* ZrNbNiP [P21/m]: DFT-HSE06 calculated band gap 0.00 eV
* ordered Si0.5Ge0.5 [C2/m]: HSE06@PBE calculated band gap 1.04 eV [observed: Si0.5Ge0.5 (alloy, amorphous): optical gap 1.43 eV (film, hydrogenated a-Si,Ge:H, about 50 at.% Ge, magnetron sputtered, Tauc plot)]
* Fe2Co2Ge, (0001) film, about 12 Å thick (on the ordered crystal's own axes), with Ni for the outermost Fe: PBEsol+SOC calculated band gap 0.00 eV
* La5As4Bi [I4/mmm], (110) surface, 6.2 Å film: HSE12s calculated band gap 0.22 eV
* Pt2Te [P6_3/mmc]: rVV10 calculated band gap 0.00 eV
* (11-20) calcium nitride hydride surface [R-3m], 3.5 Å thick film: HISS calculated band gap 2.32 eV
* MgLaZn2In [I-4m2], (100) surface, 4.4 Å film: HSE12+SOC calculated band gap 0.00 eV
* CuAlSe2 [R3m], (11-20) surface, 9.9 Å film: DFT-HSE06 calculated band gap 1.26 eV [observed: bulk CuAlSe2 (chalcopyrite, I-42d): band gap 2.7 eV (direct)]
* (100) TaMo surface [P4/nmm], 9.6 Å thick film: DFT-HSE06 calculated band gap 0.00 eV
* Ga3BNP3 [Cm]: WC calculated band gap 0.61 eV
* strontium stannate [Cmcm]: DFT-r2SCAN calculated band gap 3.13 eV [observed: SrSnO3 (Pnma): band gap 4.1 eV]
* CaPb2Br6 [C2/m], sheet, 2 layers: MS1 calculated band gap 3.59 eV